Calculated properties

## MgPbSn2Te4 (P2/m)
SCAN results
volume: 31.3 Å³ per atom

## BeTe (P4₂/mnm), P = 2 GPa
vdW-DF2 results
volume: 24.3 Å³ per atom

## N₂H₈AtCl (F-43m), P = 6 GPa
r2SCAN results
volume: 10.0 Å³ per atom

## In₄AlSb₃P₂ (Cm), +1% isotropic strain within the (001) plane
PET-OMAD-S (machine-learned potential) results
volume: 29.7 Å³ per atom

## Zr3Au2Cd (P4/mmm)
r2SCAN results
volume: 20.1 Å³ per atom

## CdHg₂Zn₂Se₅ (R3m)
vdW-DF3-opt2 results
volume: 26.8 Å³ per atom

## Mo₂WB₆ (R-3m)
PET-MAD-S 1.6 (machine-learned potential) results
volume: 8.8 Å³ per atom

## Cu₃Se₂ (R32)
MACE-MPA-0 (machine-learned potential) results
volume: 17.4 Å³ per atom
observed: Cu3Se2 (P-421m): volume = 17.56 Å³/atom (diffraction)